{"formula": "CaAgAu2Ga2", "sg": "#164", "xc": "DFT-r2SCAN", "plasma frequency [eV]": 6.30, "root-mean-square Fermi velocity [×10⁵ m/s]": 9.98, "interconnect figure of merit ρλ [×10⁻¹⁶ Ω m²]": 12.8, "plasma frequency along the direction where it is lowest [eV]": 4.99, "largest principal plasma frequency [eV]": 6.85, "resistivity–mean free path product along the best axis [×10⁻¹⁶ Ω m²]": 11.4}
{"formula": "MnSi", "sg": "#14", "xc": "DFT-r2SCAN", "cell volume per atom [A^3/atom]": 11.7, "observed": "MnSi (P213): volume 11.82 Å³/atom (diffraction)"}
{"formula": "LaAgIn", "sg": "#187", "xc": "DFT-r2SCAN", "La 5d partial density of states at the Fermi level per eV per La atom": 0.93, "La 4f partial density of states at the Fermi level per eV per La atom": 0.084, "Ag 4d partial density of states at the Fermi level per eV per Ag atom": 0.056, "In 5s partial density of states at the Fermi level per eV per In atom": 0.019, "In 5p partial density of states at the Fermi level per eV per In atom": 0.52}
{"formula": "Mg(H2PO4)2·2H2O", "sg": "#14", "xc": "r²SCAN+rVV10", "cell volume per atom [A^3/atom]": 8.7}
{"formula": "BaNiGe3", "sg": "#63", "xc": "DFT-r2SCAN", "lightness in the CIE L*a*b* color space": 78, "redness (a*)": -1, "b* value": 3, "CIELAB chroma C*": 3}
{"formula": "NiV3(PO4)6", "sg": "#1", "xc": "r²SCAN+U", "shortest P–O distance [angstrom]": 1.48, "shortest V–O distance [angstrom]": 1.80, "shortest Ni–O distance [angstrom]": 1.89}
{"formula": "CsCu2Se2", "sg": "#139", "xc": "DFT-r2SCAN", "unscreened Drude plasma energy [eV]": 2.48, "lowest principal unscreened plasma frequency [eV]": 1.04, "lowest-energy plasmon [eV]": 1.35, "width of the transparent window on the high-energy side of the plasmon [eV]": 0.55, "solar absorptance of an opaque sample [%]": 72, "luminous transmittance T_lum for a 10 nm thin film [%]": 73}
{"formula": "Rb2KBiBr6", "sg": "P21/c", "xc": "r²SCAN+rVV10", "electron effective mass me* along the b direction [m₀]": 0.99, "electron effective mass at 8° from the a axis [m₀]": 2.1, "electron effective mass at 8° from c* [m₀]": 3.0}
{"formula": "CoPd7", "sg": "#139", "xc": "DFT-r2SCAN", "EFG tensor eigenvalue Vzz for Co [×10²¹ V/m²]": -3.44, "quadrupole asymmetry parameter for cobalt": 0.00, "absolute value of eQV_zz/h at the cobalt nucleus [MHz]": 34.9, "highest NQR transition frequency for Co [MHz]": 7.48}
{"formula": "C20H8F12N2O8Ru2", "sg": "#2", "xc": "r²SCAN+rVV10", "⟨q_Bader⟩(N) [e]": -1.27, "⟨q_Bader⟩(H) [e]": 0.09, "⟨q_Bader⟩(Ru) [e]": 1.22, "⟨q_Bader⟩(C) [e]": 0.84, "⟨q_Bader⟩(O) [e]": -1.17, "⟨q_Bader⟩(F) [e]": -0.67}
{"formula": "CsH3PO3F", "sg": "P21/c", "xc": "r²SCAN with spin–orbit coupling", "VB spin splitting [meV]": 0.00, "valence-band spin-splitting coefficient α [eV Å]": 0.00, "spin splitting ΔCB [meV]": 0.00, "spin-splitting coefficient αCB [eV Å]": 0.00}
{"formula": "MnAlTeO6", "sg": "#15", "xc": "r²SCAN+U", "elastic stiffness C11 [GPa]": 354, "elastic stiffness C12 [GPa]": 145, "elastic stiffness C13 [GPa]": 93.1, "elastic stiffness C22 [GPa]": 303, "elastic stiffness C23 [GPa]": 85.4, "elastic stiffness C33 [GPa]": 232}
{"formula": "Ti2Pd2Pt5", "sg": "#12", "xc": "DFT-r2SCAN", "reflectance at 450 nm [%]": 64, "reflectance at 550 nm [%]": 61, "reflectance at 633 nm [%]": 59, "reflectance at 650 nm [%]": 58}
{"formula": "Sr5Pd2Bi5", "sg": "C2/m", "xc": "r²SCAN+rVV10", "elastic stiffness C11 [GPa]": 82.5, "elastic stiffness C12 [GPa]": 40.3, "elastic stiffness C13 [GPa]": 24.5, "elastic stiffness C22 [GPa]": 80.5, "elastic stiffness C23 [GPa]": 22.8, "elastic stiffness C33 [GPa]": 64.4}
{"formula": "Mg5Au4In", "sg": "#123", "xc": "DFT-r2SCAN", "N(EF) [per eV per atom]": 0.27}
{"formula": "YScAu4", "sg": "P4/mmm", "xc": "DFT-r2SCAN", "occupation n_4d per Y atom": 2.3, "barycentre of the filled part of the Y 4d band referenced to the Fermi energy [eV]": -2.99, "occupation n_3d per Sc atom": 1.9, "barycentre of the filled part of the Sc 3d band referenced to the Fermi energy [eV]": -2.62, "occupation n_5d per Au atom": 9.6, "barycentre of the filled part of the Au 5d band referenced to the Fermi energy [eV]": -4.87}
{"formula": "C6H4ClN3O4", "sg": "#4", "xc": "r²SCAN+rVV10", "computed band-gap energy [eV]": 2.20}
{"formula": "Y5Ge3", "sg": "P63/mcm", "xc": "DFT-r2SCAN", "ratio of absorption cross-section to particle volume for a small sphere suspended in water at wavelengths of 400 to 700 nm [μm²/μm³]": 14, "ratio of absorption cross-section to particle volume for a small sphere suspended in water at wavelengths of 700 to 1350 nm [μm²/μm³]": 4.5}
{"formula": "DyAgSn", "sg": "#186", "xc": "DFT-r2SCAN", "reflectance trough wavelength [nm]": 410, "R_min at the reflectivity dip [%]": 44}
{"formula": "Sc3Ag4Zn4", "sg": "#71", "xc": "DFT-r2SCAN", "cell volume per atom [A^3/atom]": 17.8}
{"formula": "YZrCu4", "sg": "#123", "xc": "DFT-r2SCAN", "cell volume per atom [A^3/atom]": 16.3}
{"formula": "RbNa2CeBr6", "sg": "#146", "xc": "r²SCAN+U shifted to the HSE06 gap", "E_onset (direct absorption, α = 1/μm) [eV]": 6.18, "computed E_onset − Eg [eV]": 1.33, "E_onset (direct absorption, α = 10/μm) [eV]": 7.09, "optical absorption coefficient for vertical transitions at a wavelength of 589 nm [per μm]": 0.00, "ideal PCE at 0.5 μm absorber thickness (direct transitions only) [%]": 0.0}
{"formula": "PCl5", "sg": "C2/m", "xc": "r²SCAN+rVV10", "heat of formation [eV per atom]": -0.82, "observed": "PCl5 (P4/n): formation enthalpy -106 kcal/mol (relative to white phosphorus)"}
{"formula": "BaTm2NiO5", "sg": "#71", "xc": "r²SCAN+U", "remark": "4f levels left out; 4f moments left out", "bandgap pressure coefficient αP [meV/GPa]": -27.2, "computed change in band gap per unit volumetric strain [eV]": 4.17, "computed logarithmic volume derivative of the minimum direct bandgap [eV]": 3.11, "d(log moment)/d(log volume)": 0.05, "bulk modulus under hydrostatic loading [GPa]": 153}